Simulation summary

GGA-PBE gives Sn8CuAu (space group C222) (-1.6% axial strain in the [010] direction) (remark: doubtful) a density of states within about 0.2 eV of the Fermi level of 0.479 states/eV per atom.

HSE06@PBE gives phenacite-type germanium nitride (biaxially strained by +1% in the (0001) plane) a calculated smallest direct gap of 3.005 eV.

PET-MAD-S 1.6 (machine-learned potential) gives SnSi3C4 (space group P-43m) a shear modulus (Hill average) of 156.7 GPa, a Young's modulus (Hill average) of 369.1 GPa, an elastic constant C11 of 332.7 GPa, an elastic constant C12 of 120.3 GPa, an elastic constant C44 of 203.3 GPa and a Poisson's ratio (Hill average) of 0.178.

PBE0@PBE predicts that Zn3MgSSe3 (space group Pm) (biaxially strained by -2% in the (001) plane) has a calculated band gap of 3.37 eV.

vdW-DF-cx predicts that HgNi4Fe3 (space group Pmmm) (+1.6% (001) biaxial strain, out-of-plane dimension fixed) has a net moment of 1.31 μB per atom.

GGA-PBE predicts that Y6TeO12 (space group R-3) has a volume of 13.8 Å³ per atom.

MACE-MPA-0 (machine-learned potential) gives CoCuAl2 (space group P4/mmm) an elastic constant C44 of 101.4 GPa, a Poisson's ratio (Hill average) of 0.303, a longitudinal speed of sound in a polycrystal of 6.488 km/s, a transverse speed of sound in a polycrystal of 3.447 km/s and an elastic Debye temperature of 497.2 K.

GGA-PBEsol predicts that lanthanum scandate (space group P3m1) (8 GPa) has a calculated band gap of 3.64 eV. When LaScO3 (Pnma) at ambient pressure is measured, the band gap is 6.0 eV (onset of optical conductivity).

GGA-PBE gives ZnCdGe2O6 (space group R3) an energy of formation of -1.42 eV per atom.

PET-MAD-S 1.6 (machine-learned potential) predicts that rutile-type zirconia (biaxially strained by +1.2% in the (001) plane) has an energy relative to the unstrained cell of 3.623 meV/atom and a mean in-plane stress, positive in tension of 3.773 GPa.

GGA-PBEsol predicts that α-cuprous aluminum tetrachloride (shear strain of +3% between the [001] and [110] directions) has a calculated band gap of 2.60 eV. Experiment gives unstrained CuAlCl4 (P-42c) an optical gap of 4.39 eV (powder, diffuse reflectance).

r2SCAN meta-GGA gives PbSi9 (space group R3m) (4 GPa) a volume of 20.8 Å³ per atom.

EAM (force field) predicts that Fe2Pt3Ni3 (space group P-4m2) has a lowest optical phonon at the zone centre (negative if imaginary) of 87.25 cm⁻¹.

PW91 gives OsBe2 (space group P63/mmc) (remark: doubtful: it includes the strain energy of another functional's geometry) an energy of formation of -0.25 eV per atom.

GGA-PBE predicts that LuTaO4 (space group P-4m2) (at 10 GPa) has a calculated smallest direct gap of 2.751 eV.

r2SCAN meta-GGA predicts that MnTi9O20 (space group C2/m) has a net moment of 0.10 μB per atom.